DFT results

According to r2SCAN, MnPt2Al4 in R-3m has a largest site-resolved magnetic moment of 3.66 Bohr magnetons, a net magnetization of 0.00 T, an unsigned degree of spin polarisation at E_F of 0.00 % and a magnetic energy difference ΔE = E_other − E_FM (lowest-energy other order) of -21 meV per magnetic atom.
According to r²SCAN+rVV10, ordered ZnTe0.2Se0.8 in P3m1 has a calculated minimum direct band gap of 0.96 eV.
At the r2SCAN level, tungsten hemiboride in I4/mcm shows a cell volume per atom of 12 Å³/atom. Experiment gives W2B (I4/mcm) a volume of 12.26 Å³/atom (diffraction).
At the r2SCAN level, Nb3Fe8Al in P3m1 shows a cell volume per atom of 13 Å³/atom.
According to r²SCAN+U, 4H-strontium manganese trioxide in P63/mmc has a formation energy of -2.5 eV/atom.
According to r2SCAN, Pt5Al3 in Pbam has a calculated E_gap of 0.0 eV.
According to r²SCAN+U, NiTeO4 in P21/c has a net magnetization of 0.0 μB/atom.
At the r2SCAN level, Ti6IrGa in Pm-3 shows a ρ_calc of 7.14 g/cc, a signed distance to the hull of all other phases (positive above) of 8 meV atom⁻¹, a cohesion energy of 5.22 eV/atom and a DOS at the Fermi level of 0.63 per eV per atom.
According to revTPSS, MnFe2Co3 in P4/mmm has a ρ_calc of 8.50 g/cc and a DOS at the Fermi level of 0.28 per eV per atom.
At the r2SCAN level, HfVO4 in C2/m shows a compression modulus of 151 GPa.
At the the RPA on formation and cohesion (on r²SCAN's orbitals) level, Mg3ZrCu8 in P3m1 shows a RPA cohesive energy of 3.15 eV/atom.
According to r2SCAN, the (116) surface of Ir4CuGa3 in I4/mmm has a specific surface energy of 1.9 J m⁻².